{"compound": "ZnSnGePAs", "space_group": "P1, no. 1", "system": "+2% biaxial strain in the (001) plane", "method": "PET-OMAD-S (machine-learned potential)", "volume [Å³ per atom]": 22.0}
{"compound": "RuAg₇", "space_group": "I4/mmm, no. 139", "method": "PBEsol+DMFT", "largest lasting moment of a d shell in the paramagnet [μB]": 0.837, "largest instantaneous moment of a d shell [μB]": 1.665, "mass enhancement of the quasiparticles": 1.583}
{"compound": "HfTiVTe6", "space_group": "P3m1", "method": "DFT-LDA", "remark": "doubtful: it includes the strain energy of another functional's geometry", "formation energy [eV per atom]": -0.58}
{"compound": "SrMg₂Sb₂O₈", "space_group": "R3̄, no. 148", "system": "+0.75% biaxial strain in the (0001) plane", "method": "PET-MAD-S 1.6 (machine-learned potential)", "energy relative to the unstrained cell [meV/atom]": 0.939, "mean in-plane stress, positive in tension [GPa]": 1.492}
{"compound": "LiTlO", "space_group": "Pmmn", "method": "vdW-DF-C09", "electron effective mass [electron masses]": 0.44}
{"compound": "DyCuOSe", "space_group": "P4/nmm, no. 129", "system": "-2.25% biaxial strain in the (100) plane", "method": "GGA-PBEsol", "volume [Å³ per atom]": 15.4}
{"compound": "ordered Cd₀.₃₇₅Hg₀.₆₂₅O", "space_group": "P1, no. 1", "system": "at 4 GPa", "method": "HSE06+D3(BJ)", "theoretical band gap [eV]": 1.56}
{"compound": "CuCN₂ (copper(II) cyanamide)", "space_group": "R3̄m, no. 166", "system": "-4.5% uniaxial strain along [0001]", "method": "TM", "volume [Å³ per atom]": 10.0, "measured": "unstrained CuCN2 (Cmcm): volume 10.86 Å³/atom (diffraction)"}
{"compound": "Sc₂Cr₂CSi₂", "space_group": "C2/m, no. 12", "system": "+1% uniaxial strain along [001]", "method": "GGA-PBEsol", "theoretical band gap [eV]": 0.00}
{"compound": "CsOsF₆ (caesium hexafluoroosmate(V))", "space_group": "R3̄m, no. 166", "method": "SevenNet-0 (machine-learned potential)", "volume [Å³ per atom]": 19.5}
{"compound": "C₈H₈Br₄", "space_group": "P2₁/c, no. 14", "system": "at 0.5 GPa", "method": "rVV10", "volume [Å³ per atom]": 12.6, "measured": "C8H8Br4 (P21/c) at ambient pressure: volume 13.40 Å³/atom (173 K, diffraction)"}
{"compound": "Sc₅HfAg₄", "space_group": "P4/mmm, no. 123", "method": "HSE06 hybrid DFT", "volume [Å³ per atom]": 20.9}